PBEsol gives rutile MoO2 (shear strain of +1.2% between the [110] and [001] directions) a net spin moment of 0.62 μ_B/atom.
PBEsol predicts that PdRh3Co6 in Amm2 has a net spin moment of 1.10 μ_B/atom.
optB88-vdW+SOC gives Mn3Pd2 in P4/mmm, #123 (remark: not the ground state; doubtful) a net spin moment of 1.83 μ_B/atom.
optB86b-vdW+SOC gives Ti2AlCu in P4/mmm, #123 (same cell size and shape as Ti2AlAg) a net spin moment of 0.00 μ_B/atom.
r2SCAN predicts that Ti4TaCo5 in P4/mmm, #123 has a net spin moment of 0.46 μ_B/atom.
PBEsol predicts that La6MnZnN2 in I4/mmm (+2.4% biaxial strain in the (110) plane, other dimensions held) has a net spin moment of 0.37 μ_B/atom.
PBEsol predicts that CeHg in Pm-3m, #221 has a net spin moment of 0.66 μ_B/atom.
HSE06 predicts that RuOF in P3m1 has a net spin moment of 0.33 μ_B/atom.
optB88-vdW gives RbFeIrAs2 in I-4m2 a net spin moment of 0.06 μ_B/atom.
r2SCAN gives CoPdSi in F-43m (on the lattice of IrPdSi) a net spin moment of 0.11 μ_B/atom.
LDA gives ScMn2Si2 in I4/mmm a net spin moment of 0.63 μ_B/atom.
mBEEF predicts that MnHfO3 in R-3, #148 (same cell size and shape as MnPtO3) has a net spin moment of 0.00 μ_B/atom.
r2SCAN gives BaFeO3 in Pm-3m (-0.75% biaxial strain in the (001) plane) a net spin moment of 0.80 μ_B/atom. As measured, unstrained BaFeO3 (cubic perovskite, Pm-3m) has a saturation moment per atom of 0.7 μB (powder, in a saturating field, magnetisation).
r2SCAN gives Mn2RuAl3 in P4/mmm, #123 a net spin moment of 1.02 μ_B/atom.
LDA predicts that LaCo2Ga2B in P4/mmm (+3.38% shear strain between [100] and [001]) has a net spin moment of 0.22 μ_B/atom.
BLYP+SOC gives NaCoF6 in R-3 a net spin moment of 0.25 μ_B/atom.
HSE06 predicts that PdNi8 in I4/mmm, #139 (remark: doubtful: the cell isn't fully relaxed) has a net spin moment of 0.84 μ_B/atom.
optB86b-vdW gives Mn3HgS2Se2 in R3m (remark: not the ground state) a net spin moment of 1.87 μ_B/atom.
PBEsol gives AgNiP in F-43m, #216 (same cell size and shape as CuNiP) a net spin moment of 0.00 μ_B/atom.
r2SCAN predicts that Fe2RuAl3 in P4/mmm, #123 (remark: doubtful: it relaxed to a cell whose proportions differ from the given one's by over 8%) has a net spin moment of 0.66 μ_B/atom.
EV93 predicts that YZn3Co2 in Cmmm, #65 has a net spin moment of 0.34 μ_B/atom.
PBEsol predicts that Co3Si in Pm-3m, #221 (+0.75% (111) biaxial strain) has a net spin moment of 0.29 μ_B/atom.
r2SCAN gives MnCoZn4 in P4/mmm, #123 (uniaxial strain ∥ [100]: -3%) a net spin moment of 0.91 μ_B/atom.
PBEsol gives MnPd7 in Fm-3m, #225 (same cell size and shape as MnFe7) (remark: doubtful: two programs disagree under PBEsol) a net spin moment of 0.48 μ_B/atom.